According to PBE+U, Ba3V2O8 (space group R-3m) has a lattice parameter along the a axis of 5.881 Å and a unit-cell parameter c of 21.43 Å. Experiment gives it a = 5.773, c = 21.339 Å (diffraction). According to PBEsol+D3, Ge1 O2 (space group C2/c, No. 15) has an electron effective mass of 0.51 m_0.